According to r2SCAN+D3(BJ)-ATM, a neutral S interstitial in Cd5ZnS2Se4 (Cm) (36-atom cell, from the pure elements) has a defect formation energy of 0.97 eV. According to PET-MAD-S 1.6 (machine-learned potential), RbYTl2I6 (rubidium yttrium thallium iodide) (R3, No. 146) has a formation energy of -1.45 eV per atom. According to PBEsol, Fr5PtPoO2 (P4/mmm) (remark: doubtful: the average over energy may be far from the value at the Fermi level itself, and can even change the other way) has a near-Fermi-level density of states (DOS, window half-width ≈ 0.4 eV) of 0.575 states/eV per atom. At the r2SCAN level, Ba2LaO4RuS2 (I4/mmm, No. 139) (remark: not the ground state) shows a net magnetization of 0.30 μ_B/atom. According to PBEsol, Mg3Nb6O11 (magnesium niobium oxide) (P-3m1, No. 164) has a lattice constant a of 6.019 Å and a lattice parameter c of 7.464 Å. Experimentally, it has a = 6.042, c = 7.468 Å (diffraction). At the N12 level, the (0 0 1) surface plane of LiBeN (lithium beryllium nitride) (P2_1/c, No. 14) (film thickness 7.1 Å) shows a conduction band minimum below the vacuum level of 3.32 eV. According to PBEsol, C2Hf3NbSi2 (P3m1, No. 156) has a near-Fermi-level density of states (DOS, window half-width ≈ 0.2 eV) of 0.448 states/eV per atom, an isotropic shear modulus μ (Hill approximation) of 100.6 GPa, a VRH Young's modulus of 255.4 GPa, an elastic constant C11 of 273.8 GPa, an elastic constant C12 of 132.0 GPa and an elastic constant C13 of 134.5 GPa. At the PBEsol level, Bi substituting for Sn in Ag2HgSnS4 (Pmn21) (1 in 4) (remark: doubtful: the moment doesn't fit the electron count, so bands are partly filled on this k-mesh) shows a calculated maximum gap around the Fermi energy of 0.306 eV and a calculated ε(lowest unoccupied) − ε(highest occupied) of 0.000 eV. In the lab, undoped Ag2HgSnS4 (wurtzite-stannite, Pmn21) shows a band gap of 1.32 eV. At the PBEsol level, a (010) film of Ca2VO4 (about 14 Å thick (on the ordered crystal's own axes), with Pb for the outermost Ca) shows a near-Fermi-level density of states (DOS, window half-width ≈ 0.2 eV) of 0.303 states/eV per atom, a spin polarization around the Fermi energy of 83.44 % and a largest local spin magnetic moment μ_spin of 0.780 μ_B. According to SOGGA, AlIn2Sb3 (aluminum indium antimonide) (Imm2, No. 44) has a near-Fermi-level density of states (DOS, window half-width ≈ 0.4 eV) of 0.349 states/eV per atom. According to MS1, Pd6InSb (palladium indium antimonide) (P-6m2, No. 187) has a formation energy of -0.45 eV per atom. According to optB86b-vdW, PtNi12Sb3 (platinum nickel antimonide) (P4/mmm, No. 123) has a near-Fermi-level density of states (DOS, window half-width ≈ 0.4 eV) of 1.171 states/eV per atom. At the PBEsol level, the ordered LiTe0.5S1.5(0 1 0) surface (P2_1/c, No. 14) (film thickness 5.7 Å) shows a γ_surf of 0.53 J/m^2. At the HSE06 level, an yttrium dopant on a bismuth site in rhombohedral dibismuth triselenide (R-3m, No. 166) (1 of 14 replaced) (remark: doubtful: it includes the strain energy of another functional's geometry) shows an energy of substitution of -4.37 eV. According to HSE06, intermetallic V2Ni13 (P-1, No. 2) has a near-Fermi-level density of states (DOS, window half-width ≈ 0.4 eV) of 0.720 states/eV per atom. According to PBE0, Cd3SeTe4Zn2 (P1, No. 1) has a calculated E_gap of 2.28 eV. At the CAM-B3LYP level, a zinc dopant on a germanium site in GST-124 (R3m, No. 160) (1 of 4 replaced) shows a calculated maximum gap around the Fermi energy of 2.715 eV and a calculated ε(lowest unoccupied) − ε(highest occupied) of 2.715 eV. At the r2SCAN level, a ruthenium dopant on a niobium site in Nb3S4 (niobium sulfide) (P6_3/m, No. 176) (1 of 12 replaced) shows an energy of substitution of 2.19 eV. According to vdW-DF2, the (1 0 0) surface plane of Rb2NiCl5 (rubidium nickel chloride) (I4mm, No. 107) (film thickness 14.1 Å) (remark: doubtful: it includes the strain energy of another functional's geometry) has a γ_surf of 0.21 J/m^2. At the PBEsol+D3(BJ) level, a gallium dopant on a zinc site (site 1 of 2) in zinc telluride (Pmmn, No. 59) (1 of 12 replaced) (remark: doubtful: it includes the strain energy of another functional's geometry) shows an energy of substitution of 0.45 eV. At the r2SCAN level, Sc7Sn2Te2 (scandium tin telluride) (Imm2, No. 44) shows a formation energy of -0.82 eV per atom. According to HSE06, the (11-20) surface of WCo (R-3m) (6.7 Å film) has a WF of 4.08 eV. According to LDA, a neutral interstitial carbon atom in As2GaSe3Y6 (C2/m, No. 12) (36-atom supercell, referenced to the pure elements) (remark: doubtful: it includes the strain energy of another functional's geometry) has a defect formation energy of 1.23 eV. According to HSE06, the (10-10) surface plane of Ta2Co3Si (tantalum cobalt silicide) (P6_3/mmc, No. 194) (film thickness 8.3 Å) has a calculated E_gap of 0.00 eV.